With hybrid DFT (HSE06), we obtain for LiCuF$_{4}$ (P2$_{1}$/c) a calculated band gap of 3.3 eV.
Calculations on V2WGaB5 (P-6m2) with DFT-PBE yield a calculated band gap of 0.0 eV.
Calculations on NaGaTe2 (I-42d, no. 122) with DFT-PBE yield a calculated band gap of 1.4 eV.
With DFT (r2SCAN), we obtain for NaEuTi2O6 (R3) a calculated band gap of 0.6 eV.
Calculations on RbBaAgC$_{4}$ (I4mm) with DD-RSH-CAM with spin-orbit coupling yield a calculated band gap of 4.7 eV.
Calculations on TlPbBiF6 (P3) with G0W0 with spin-orbit coupling yield a calculated band gap of 5.9 eV.
Calculations on Ba$_{2}$H$_{3}$I (P-3m1) with HSEsol yield a calculated band gap of 2.9 eV.
Experimentally, PdSeO3 (P21/m) has an optical gap of 2.71 eV (nanostructure, 2 layers, UV-vis absorption). With hybrid DFT (HSE06), we obtain for PdSeO$_{3}$ (P2$_{1}$/m) a calculated band gap of 2.8 eV.
Calculations on K$_{2}$BaCu$_{3}$As$_{3}$ (P-62m) with r²SCAN+rVV10 yield a calculated band gap of 0.0 eV.
With DFT (r2SCAN), we obtain for LiMgPt$_{2}$ (I4/mmm) a calculated band gap of 0.0 eV.
With r²SCAN+rVV10, we obtain for LiClO$_{4}$ (Cc) a calculated band gap of 6.8 eV.
With DD-r²SCANH with spin-orbit coupling, we obtain for RbOCN (Pbcm) a calculated band gap of 8.7 eV.